{"compound": "Ca7Sb3O2", "space_group": "Cmmm", "method": "vdW-DF-cx", "net magnetization [μ_B/atom]": 0.00}
{"compound": "CrBa3Se5", "space_group": "P63/mcm, hexagonal", "method": "r2SCAN+U", "shear modulus [GPa]": 21, "Young modulus [GPa]": 54}
{"compound": "ZnMg3Te4", "space_group": "P-43m, cubic", "method": "G0W0 with the Wannier-Mott model (from r2SCAN)", "energy of the lowest-lying direct excitonic state at the G₀W₀+BSE level [eV]": 3.43}
{"compound": "OsFeSi2", "space_group": "P21, monoclinic", "method": "DFT-r2SCAN", "V/N [A^3/atom]": 12.4}
{"compound": "BiSn", "space_group": "I-4m2, tetragonal", "method": "r2SCAN+rVV10", "B0 [GPa]": 54}
{"compound": "Au8Ba3", "space_group": "C2/m, monoclinic", "method": "DFT-r2SCAN", "net magnetization [μ_B/atom]": 0.00}
{"compound": "CuSr2O2Cl", "space_group": "R-3m, rhombohedral", "method": "HSEsol", "V/N [A^3/atom]": 20.6, "experimental value": "CuSr2O2Cl (P3121): volume 21.34 Å³/atom (diffraction)"}
{"compound": "GaLaBaO4", "space_group": "P212121, orthorhombic", "method": "DD-RSH-CAM with spin-orbit coupling", "computed band-gap energy [eV]": 6.89}
{"compound": "Y9Mg4Co", "space_group": "P63/mmc", "method": "DFT-r2SCAN", "shear modulus [GPa]": 25, "Young modulus [GPa]": 64}
{"compound": "Sc4BiTe3", "space_group": "P-6m2, hexagonal", "system": "spin-orbit: if heavy", "method": "the Boltzmann equation for a metal (r2SCAN, scaled by Ziman's formula, with PBEsol's spin-orbit correction)", "phonon-limited resistivity at 77 K from the Ziman formula (r2SCAN, including any spin-orbit correction) [μΩ·cm]": 5.89}
{"compound": "Sc2ZnO4", "space_group": "C2/m, monoclinic", "method": "r2SCANh", "remark": "without LO-TO splitting", "highest phonon wavenumber at q = 0 (without LO–TO splitting) [cm-1]": 726}
{"compound": "Ag2CdSiSe2S2", "space_group": "C2", "method": "DFT-r2SCAN", "theoretical density [g/cm^3]": 5.03, "energy above the lowest-energy combination of other phases [meV atom⁻¹]": 33, "atomization energy per atom [eV per atom]": 3.30}
{"compound": "ZrSrTeO6(11-22) surface", "space_group": "P312, trigonal", "method": "DFT-r2SCAN", "surface energy γ [J m-2]": 0.98}
{"compound": "BeMo4C2", "space_group": "Cmcm, orthorhombic", "method": "r2SCAN, from the optical spectrum", "intraband plasma energy ħω_p [eV]": 3.85}
{"compound": "Bi2CaTe4", "space_group": "R-3m, rhombohedral", "method": "vdW-DF-cx", "net magnetization [μ_B/atom]": 0.00}
{"compound": "Rh6NdSb4", "space_group": "P-6m2, hexagonal", "method": "r2SCAN+rVV10", "shear modulus [GPa]": 53, "Young modulus [GPa]": 145}